Calculated properties

We ran PBEsol on Au3Al2 (I4/mmm) and found that its formation energy from the elements is -0.35 eV/atom. When orthorhombic MoCoPt2 (Cmcm, No. 63) is calculated with PBEsol, the bulk modulus is 287 GPa. We ran PBEsol on tetragonal TaNb2Mo5 (I4/mmm, No. 139) (-0.5% (001) biaxial strain) and found that its V/N is 16.0 Å3/atom. We ran PBEsol on A15 V3Pd (Pm-3n) and found that its formation energy from the elements is -0.16 eV/atom. We ran evGW0@r²SCAN on trigonal Ga3Al2BP6 (P3m1, No. 156) and found that its calculated bandgap is 1.69 eV. We ran HSE06 on rhombohedral MgGeSe2 (R-3m, No. 166) and found that its calculated bandgap is 1.20 eV. When hexagonal NaCaP (P-62m, No. 189) is calculated with TASK, the harmonic average of the effective mass of holes over crystal directions is 0.717 mₑ. When monoclinic Al2In2PAsSb2 (Cm, No. 8) is calculated with HSE06, the lattice constant a is 14.28 angstrom, the cell parameter along the b axis is 4.278 angstrom, the lattice parameter c is 7.431 angstrom, the density is 4.703 g/cm^3, the avg. NN distance rNN is 2.541 angstrom and the angle between the a and c axes of the conventional cell is 99.95 °. We ran r²SCAN+D3(BJ) on trigonal dipotassium sulfite (P-3m1, No. 164) and found that its static dielectric constant κ is 6.5. When half-Heusler LaPdBi is calculated with PBEsol, the calculated bandgap is 0.30 eV. When LaPdBi (F-43m) is measured, the band gap is 0.05 eV (polycrystal, Arrhenius slope of high-temperature resistivity). We ran r2SCAN on BaS2 (Immm) and found that its formation energy from the elements is -1.65 eV/atom. When hexagonal ScCuSn (P63mc, No. 186) is calculated with r2SCAN, the formation energy from the elements is -0.60 eV/atom. We ran PBEsol on trigonal CaIn2Ge2 (P-3m1, No. 164) and found that its elastic stiffness coefficient c33 is 70.42 GPa, its elastic stiffness coefficient c44 is 26.06 GPa, its directionally averaged bare plasma frequency is 2.510 eV, its in-plane Drude plasma frequency is 2.788 eV, its unscreened plasma frequency along c is 1.832 eV and its orientation-averaged ρλ product is 52.14 10⁻¹⁶ Ω m². We ran PBEsol on tetragonal Ba4PBiO (I4mm, No. 107) and found that its lowest q = 0 optical phonon frequency ν_opt (minus sign if imaginary) is 22.71 cm^-1. We ran r2SCAN on tetragonal ordered Mg0.8Zn0.2Se (I4/m, No. 87) (remark: without LO-TO splitting) and found that its highest-frequency Γ mode without LO–TO splitting is 235 cm^-1. We ran WC on orthorhombic BaInGe (Pnma, No. 62) and found that its electronic DOS in a window of about ±0.4 eV centered on the Fermi energy is 0.342 states/eV per atom. When trigonal In3AlP2Sb2 (P3m1, No. 156) is calculated with HSE06, the V/N is 28.8 Å3/atom. We ran CAM-B3LYP on hexagonal RbScO2 (P63/mmc, No. 194) (uniaxially strained by +1% along [1-100]) and found that its calculated bandgap is 8.23 eV. We ran r2SCAN on monoclinic La2NSeF (C2/m, No. 12) and found that its orientationally averaged electronic relative permittivity εr,∞ is 5.597 and its long-wavelength index of refraction (isotropic average) is 2.366. When tetragonal VMo2 (I4/mmm, No. 139) is calculated with PBEsol, the V/N is 14.5 Å3/atom. When tetragonal ZrTiSi (P4/nmm, No. 129) is calculated with PET-OMAD-S (machine-learned potential), the V/N is 17.2 Å3/atom. When orthorhombic GeCu2O4 (Fddd, No. 70) (+1% (110) biaxial strain) is calculated with HSE06 (remark: without LO-TO splitting), the highest-frequency Γ mode without LO–TO splitting is 811 cm^-1. We ran PBEsol on triclinic Cu3Nb2O8 (P-1, No. 2) (remark: not the ground state; without LO-TO splitting) and found that its highest-frequency Γ mode without LO–TO splitting is 767 cm^-1. Experiment gives it a highest zone-centre phonon of 886 cm⁻¹ (powder, 295 K, Raman). When rhombohedral BaTa2As2O11 (R-3m, No. 166) is calculated with r2SCAN, the lowest q = 0 optical phonon frequency ν_opt (minus sign if imaginary) is -82.05 cm^-1.